DFT results

HSE06+D3 predicts that S in P3221 (+3% biaxial strain in the (11-20) plane) has an average volume per atom of 28.0 A^3/atom. Measurements on unstrained S (Fddd) find a volume of 25.52 Å³/atom (diffraction).
LDA gives C6Cl6 in P21/c, No. 14 (remark: doubtful: it includes the strain energy of another functional's geometry) a formation energy per atom of -0.14 eV/atom. As measured, C6Cl6 (P21/c) has a formation enthalpy of -127.6 kJ/mol (298 K, quoted from CRC Handbook).
PET-OMAD-S (machine-learned potential) predicts that Nb4Al in Fmmm, No. 69 has an average volume per atom of 17.2 A^3/atom.
r2SCAN predicts that Ga6AlAs6Sb in R3m has an average volume per atom of 23.6 A^3/atom.
PBEsol gives Ga5Al2Sb7 in I-4m2, No. 119 (+1.2% axial strain in the [001] direction) an average volume per atom of 28.9 A^3/atom.
r2SCAN predicts that NiAg2Mn2O6 in R-3, No. 148 (remark: not the ground state; doubtful) has a hole effective mass (harmonic mean over directions) of 2.308 m₀.
SevenNet-0 (machine-learned potential) gives TiMnO4 in P21/c, No. 14 (+1% (001) biaxial strain) an average volume per atom of 10.4 A^3/atom.
PBEsol predicts that Mg2Hg3ZnS6 in P3m1, No. 156 has an average volume per atom of 23.4 A^3/atom.
revPBE0 gives ZnS in P63mc, No. 186 (+2.25% axial strain in the [1-100] direction) a computed smallest direct gap of 4.042 eV. In the lab, unstrained ZnS (sphalerite, F-43m) shows a band gap of 3.6 eV (at Γ).
r2SCAN gives Na2HF in P4/mmm a formation energy per atom of -1.63 eV/atom.
PET-OMat-S (machine-learned potential) predicts that U2Cu4Sb5 in I4/mmm, No. 139 has an average volume per atom of 21.3 A^3/atom.
rVV10 gives C4H20Cl6Ir2O6 in P-1 (at 2 GPa) an average volume per atom of 10.2 A^3/atom.
r2SCAN predicts that Pd2Pt2Al in I4/mmm, No. 139 (+1% axial strain in the [100] direction) has an average volume per atom of 14.7 A^3/atom.
HSE06 predicts that MgLaNi2Ga2 in P-3m1, No. 164 (+2.4% biaxial strain parallel to (0001), zero out-of-plane strain) has a computed energy gap of 0.00 eV.
r2SCAN predicts that InO in P41212, No. 92 has a B_0 of 63 GPa.
rev-vdW-DF2 gives WNb2S4Se2 in P3m1, No. 156 a formation energy per atom of -0.99 eV/atom.
r2SCAN predicts that BaAg2CuF8 in I-4, No. 82 (external pressure of 5 GPa) has a unit cell dimension a of 5.876 Å, a c lattice constant of 9.029 Å, a density of 6.058 g/cm^3, a mean distance to the closest neighbouring atom of 2.020 Å, a shortest F–neighbor distance in the first coordination shell of 1.901 Å and a distance from F to its farthest first-shell neighbor of 1.936 Å.
PBEsol predicts that MgV2O4 in Cmcm, No. 63 (remark: not the ground state) has a magnetization M of 0.45 μ_B/atom.
LDA gives Ga5P3As2 in C2, No. 5 (-2% (010) biaxial strain) a hole effective mass (harmonic mean over directions) of 0.160 m₀.
MACE-MPA-0 (machine-learned potential) gives InCuFe2Te4 in I-42m a B_0 of 46 GPa.
r2SCAN+D3(BJ) predicts that C2H7N3O2 in P-1, No. 2 has a distance from N to its farthest first-shell neighbor of 1.451 Å.
WC predicts that IrRhSi2 in P21/m, No. 11 (remark: doubtful: the average over energy may be far from the value at the Fermi level itself, and can even change the other way) has an electronic density of states near the Fermi level (within about 0.2 eV) of 0.347 states/eV per atom.
HSE06 predicts that HMnOI in Pmc21, No. 26 (-3% biaxial strain parallel to (010), zero out-of-plane strain) has a computed energy gap of 2.24 eV.
r2SCAN predicts that BaPbSe3 in I4/mcm, No. 140 has a density of 5.781 g/cm^3, a mean distance to the closest neighbouring atom of 2.828 Å, a unit cell dimension a of 7.339 Å, a c lattice constant of 12.40 Å and an average of the 6 shortest interatomic distances from the Pb site of 3.000 Å.